| Compound | Space group | Case | Theory | Remark | Result | experiment |
|---|---|---|---|---|---|---|
| InGaO3 II | - | vanadium atom occupying a Ga lattice site, 1 of 6 replaced | MS1 | doubtful: it includes the strain energy of another functional's geometry | substitution energy E_sub -1.05 eV | - |
| monoclinic Cu2SiS3 | Cc | Bi substituting for Si, 1 in 6 | PBEsol+D3 | - | theoretical largest spacing between adjacent energy levels near the Fermi level 1.360 eV; theoretical highest occupied to lowest unoccupied eigenvalue gap 0.000 eV | undoped Cu2SiS3 (Cc): band gap 2.56 eV (powder) |
| Rh2In5(100) surface | C2/m | 13.2-Å-thick slab | PBEsol | - | work function Φ 4.42 eV | - |
| TiVO4(001) surface | Pmma | 9.4-Å-thick slab | HISS | - | largest atomic spin magnetic moment 0.866 Bohr magnetons | - |
| SnPb2Mg2Se2Te3 | Imm2 | - | PBEsol | - | formation enthalpy -0.60 eV per atom | - |
| 6R-TaSe2 | R3m | Zr substituting for Ta (site 1 of 2), 1 in 8 | r²SCAN+SOC | doubtful: the cells may differ in a second way, such as a distortion that only some of them made, so their differences needn't come from the stated change | D(E) averaged from about 0.4 eV below to about 0.4 eV above EF 0.453 states/eV per atom | - |
| SrTeO4 | Pbcn | (001) surface, 7.6 Å film | HSE06 | - | theoretical VBM–CBM gap 4.05 eV | - |
| Ba3Nb2SnO9 | P-3m1 | - | SevenNet-0 (machine-learned potential) | - | bulk elastic modulus 121 GPa | - |
| CaMg11Pd | C2/m | neutral V_Pd defect, 52-atom cell, chemical potentials of the pure elements | r2SCAN | - | energy of formation 2.46 eV | - |
| TiNbAl2 | I-4m2 | Si_Al defect (site 1 of 2), 1 of 18 replaced | r²SCAN+SOC | - | D(E) averaged from about 0.4 eV below to about 0.4 eV above EF 0.613 states/eV per atom | - |
| Ag3CuF8 | R-3m | neutral V_F defect (2-fold site), 24-atom supercell | MS-B86bl | - | total magnetic moment per cell 0.924 Bohr magnetons; largest atomic spin magnetic moment 0.990 Bohr magnetons | - |
| Ni3Sn2(10-11) surface | R-3m | 13.2-Å-thick slab | r2SCAN | - | D(E) averaged from about 0.2 eV below to about 0.2 eV above EF 0.657 states/eV per atom | - |
| WPt3Cu2 | P4/mmm | - | rMS-RPBEl | - | theoretical VBM–CBM gap 0.00 eV | - |
| zinc-blende ZnS | - | Pt_Zn defect, 1 of 16 replaced | vdW-DF-C09 | doubtful: it includes the strain energy of another functional's geometry | substitution energy E_sub 3.30 eV | - |
| CaMgPt2Al(100) surface | I-4m2 | 8.2-Å-thick slab | HSE06 | doubtful | D(E) averaged from about 0.2 eV below to about 0.2 eV above EF 0.293 states/eV per atom | - |
| HfZrS4 | - | neutral V_Zr defect in a sheet, 24-atom supercell | HSE06 | - | theoretical largest spacing between adjacent energy levels near the Fermi level 2.050 eV; theoretical highest occupied to lowest unoccupied eigenvalue gap 2.050 eV | - |